| formula | space group | theory | remark | result | experimental value |
|---|---|---|---|---|---|
| InCu$_3$Se$_4$ | I$\bar{4}$2m, No. 121 | r2SCAN | - | electrons per atom (filled shells, Cu 3d) 9.6; band centre from the Fermi level (filled shells, Cu 3d) -2.32 eV; electrons per atom (filled shells, In 5s) 1.1; band centre from the Fermi level (filled shells, In 5s) -6.17 eV; electrons per atom (filled shells, In 5p) 1.6; electrons per atom (filled shells, Se 4p) 4.7 | - |
| Y2HfAu6 | C2/m | r2SCAN | - | electrons per atom (filled shells, Y 4d) 2.3; band centre from the Fermi level (filled shells, Y 4d) -2.98 eV; electrons per atom (filled shells, Hf 5d) 3.0; band centre from the Fermi level (filled shells, Hf 5d) -3.11 eV; electrons per atom (filled shells, Au 5d) 9.6; band centre from the Fermi level (filled shells, Au 5d) -4.97 eV | - |
| Al$_2$Ga$_4$Sr$_3$ | P$\bar{6}$m2, No. 187 | r2SCAN | - | reflectance (450 nm) 40 %; reflectance (550 nm) 37 %; reflectance (633 nm) 51 %; reflectance (650 nm) 51 % | - |
| CuCaAs | P6$_3$/mmc, No. 194 | r2SCAN | - | elastic constant (C11) 180 GPa; elastic constant (C12) 49.3 GPa; elastic constant (C13) 30.6 GPa; elastic constant (C33) 93.8 GPa; elastic constant (C44) 39.0 GPa | - |
| YOF | Pnma, No. 62 | r2SCAN | - | calculated band gap 5.62 eV | YOF (R-3m): band gap = 7.2 eV (powder) |
| VNi2Rh | Pmmn | r2SCAN | - | volume 11.8 Å³/atom | - |
| Ga$_2$Cu$_2$ZrHf | P$\bar{6}$m2, No. 187 | r2SCAN | metallic, and in good metals electrons carry most of the heat | bulk over shear modulus 1.52; longitudinal sound speed 5.29 km/s; transverse sound speed 3.13 km/s; mean sound speed 3.47 km/s; Debye temperature 408 K; minimum lattice thermal conductivity 1.0 W/(m K) | - |
| AgPdSrGe$_2$ | I$\bar{4}$m2, No. 119 | r2SCAN | - | calculated band gap 0.00 eV | - |